{"formula": "Ca4CoNiO6", "sg": "C2/m", "xc": "r²SCAN", "remark": "doubtful: the cells may be in different spin or electronic states, so their differences needn't come from the stated change", "volume per atom [A^3/atom]": 12.4}
{"formula": "Nb3 Ni4 Ta1", "sg": "I4mm", "xc": "GGA-PBEsol", "volume per atom [A^3/atom]": 14.1}
{"formula": "Na4GaI5", "sg": "C2/m", "xc": "r²SCAN", "volume per atom [A^3/atom]": 34.3}
{"formula": "ZrNi2Si", "sg": "P63/mmc", "xc": "GGA-PBEsol", "volume per atom [A^3/atom]": 13.5}
{"formula": "Hf4Ti8BiSb3", "sg": "Cm", "xc": "PET-MAD-S 1.6 (machine-learned potential)", "volume per atom [A^3/atom]": 19.8}
{"formula": "SnGeS2Se2", "sg": "P1", "xc": "rev-vdW-DF2", "volume per atom [A^3/atom]": 23.0}
{"formula": "Ge1 Sb2 Se6 Si1", "sg": "R3", "xc": "HSE06+D3(BJ)", "volume per atom [A^3/atom]": 24.9}
{"formula": "YScTi2V2Ir4", "sg": "C222", "xc": "GGA-PBEsol", "remark": "doubtful: it relaxed to a cell whose proportions differ from the given one's by over 8%", "volume per atom [A^3/atom]": 17.8}
{"formula": "Be1 Mg1 Se2", "sg": "Cm", "xc": "HSE06", "volume per atom [A^3/atom]": 21.3}
{"formula": "Mg2 Pd3 Sn3", "sg": "P6₃/mcm", "xc": "r²SCAN", "volume per atom [A^3/atom]": 19.6}
{"formula": "CsAu2P", "sg": "Cmcm", "xc": "PET-MAD-S 1.6 (machine-learned potential)", "volume per atom [A^3/atom]": 31.1}
{"formula": "Ba1 Co4 O6 Sr1", "sg": "C2/m", "xc": "MACE-MPA-0 (machine-learned potential)", "volume per atom [A^3/atom]": 15.3}
{"formula": "Al3 Co1 Ru2", "sg": "P4/mmm", "xc": "GGA-PBEsol", "volume per atom [A^3/atom]": 12.6}
{"formula": "Ir1 Mn2 Si1", "sg": "F-43m", "xc": "r²SCAN", "remark": "doubtful", "volume per atom [A^3/atom]": 13.5}
{"formula": "As2 Ni7 Ta1", "sg": "I4/mmm", "xc": "r²SCAN", "volume per atom [A^3/atom]": 12.8}
{"formula": "Bi1 H1 O6 Se2", "sg": "Cmc2₁", "xc": "rVV10", "volume per atom [A^3/atom]": 17.1}
{"formula": "Cd3 In1 Ir2 Sr4", "sg": "Cm", "xc": "GGA-PBEsol", "volume per atom [A^3/atom]": 27.5}
{"formula": "Ba2 Cd4 Ge3 Li4 Si1", "sg": "Cm", "xc": "PET-OMat-S (machine-learned potential)", "volume per atom [A^3/atom]": 23.2}
{"formula": "Fr1 In1 O2", "sg": "I-42d", "xc": "PET-MAD-S 1.6 (machine-learned potential)", "volume per atom [A^3/atom]": 21.9}
{"formula": "CoCu5Al", "sg": "I4mm", "xc": "r²SCAN", "volume per atom [A^3/atom]": 11.8}
{"formula": "Co3 O12 Te4 Zn1", "sg": "P-1", "xc": "MACE-MPA-0 (machine-learned potential)", "remark": "not the ground state", "volume per atom [A^3/atom]": 12.7}
{"formula": "Ag3 Cu2 Pd1 Sn2", "sg": "Pm", "xc": "GGA-PBEsol", "volume per atom [A^3/atom]": 16.3}
{"formula": "As1 S6 Sb1 Sc2", "sg": "Pm", "xc": "HSE06+D3(BJ)", "volume per atom [A^3/atom]": 21.2}
{"formula": "Au1 Ba2 Br1 S2", "sg": "R-3m", "xc": "MACE-MPA-0 (machine-learned potential)", "volume per atom [A^3/atom]": 37.8}
{"formula": "As1 In1 O4", "sg": "I4₁/amd", "xc": "MACE-MPA-0+D3(BJ) (machine-learned potential)", "volume per atom [A^3/atom]": 12.5}
{"formula": "In3 Li2 Na1 Nb3 Rh3", "sg": "Imm2", "xc": "r²SCAN", "volume per atom [A^3/atom]": 16.2}
{"formula": "Re3 Ta2 W2", "sg": "Cm", "xc": "HSE06", "volume per atom [A^3/atom]": 15.8}
{"formula": "low quartz (SiO₂)", "experiment": "volume = 12.56 Å³/atom (diffraction)", "xc": "Tersoff (force field)", "volume per atom [A^3/atom]": 13.7}
{"formula": "Co1 F6 Sn1", "sg": "R-3", "experiment": "volume = 13.65 Å³/atom (diffraction)", "xc": "GGA-PBEsol", "volume per atom [A^3/atom]": 13.6}
{"formula": "Ba2 Ca1 S3", "sg": "Immm", "xc": "HSE06", "volume per atom [A^3/atom]": 29.6}
{"formula": "Au1 Nb1 Ta4", "sg": "Amm2", "xc": "GGA-PBEsol", "volume per atom [A^3/atom]": 17.4}
{"formula": "Ca1 Ga4 Ti2", "sg": "I4/mmm", "xc": "r²SCAN", "volume per atom [A^3/atom]": 17.7}